monoclinic ordered Sn0.5Ge2.5N4 (Pm) by PET-OMat-S (machine-learned potential) (remark: without LO-TO splitting) -> highest Γ-point phonon frequency 894 cm-1
GeSb2S4 (R-3m) by SevenNet-l3i5 (machine-learned potential) (remark: without LO-TO splitting) -> highest Γ-point phonon frequency 361 cm-1
hexagonal Ca2Y2CBi2 (P-6m2) by PET-MAD-S 1.6 (machine-learned potential) (remark: without LO-TO splitting) -> highest Γ-point phonon frequency 428 cm-1
TaSiGe2 (P3m1) by PET-MAD-S 1.6 (machine-learned potential) (remark: without LO-TO splitting) -> highest Γ-point phonon frequency 405 cm-1
cubic CdO (Fm-3m) by DFT-PBEsol (remark: without LO-TO splitting) -> highest Γ-point phonon frequency 250 cm-1; vs lab value: highest zone-centre phonon = 262 cm⁻¹ (rocksalt, infrared measurements)
tetragonal InTe (I4/mcm) by DFT-PBE (remark: without LO-TO splitting) -> highest Γ-point phonon frequency 176 cm-1
tetragonal PtCoNiSi6 (I4mm) by MACE-MPA-0 (machine-learned potential) (remark: without LO-TO splitting) -> highest Γ-point phonon frequency 346 cm-1
trigonal Pb6Ge5Sn (P3m1) by MACE-MPA-0 (machine-learned potential) (remark: doubtful: it relaxed to a cell whose proportions differ from the given one's by over 8%; without LO-TO splitting) -> highest Γ-point phonon frequency 238 cm-1
Ba3PBi (P63/mmc) by DFT-PBE (remark: without LO-TO splitting) -> highest Γ-point phonon frequency 291 cm-1
trigonal CaMg2Bi2 (P-3m1), uniaxial [0001] strain of -1.5% by DFT-r2SCAN (remark: without LO-TO splitting) -> highest Γ-point phonon frequency 244 cm-1
orthorhombic GaScAl2O6 (Imm2) by DFT-PBEsol (remark: without LO-TO splitting) -> highest Γ-point phonon frequency 766 cm-1
monoclinic InP2N3 (Cm) by PET-OMAD-S (machine-learned potential) (remark: without LO-TO splitting) -> highest Γ-point phonon frequency 979 cm-1